Computed values

With r²SCAN, we obtain for CuAlSTe (Cc) (+1% biaxial strain in the (001) plane) a volume of 23 Å3/atom.
Calculations on As3Hf2S (P4mm) with rev-vdW-DF2 yield a volume of 19 Å3/atom.
Calculations on Cl (Cmce) (at 2 GPa) with optB86b-vdW yield a volume of 22 Å3/atom. In experiments on Cl (Cmce) at ambient pressure, the volume is 27.89 Å³/atom (55 K, diffraction).
Calculations on Ga3InP2Sb2 (R3m) with r²SCAN yield a volume of 26 Å3/atom.
Calculations on BGa2InN4 (R3m) with LDA yield a volume of 11 Å3/atom.
Calculations on AgCu3Hg2 (P-3m1) with HSE06 yield a volume of 16 Å3/atom.
With r2SCAN+SOC, we obtain for Cd2Pb2S3Te (Pm) (+3% uniaxial strain along [010]) a volume of 31 Å3/atom.
Calculations on AgAsBiLiO6 (R3) with SevenNet-0 (machine-learned potential) yield a volume of 14 Å3/atom.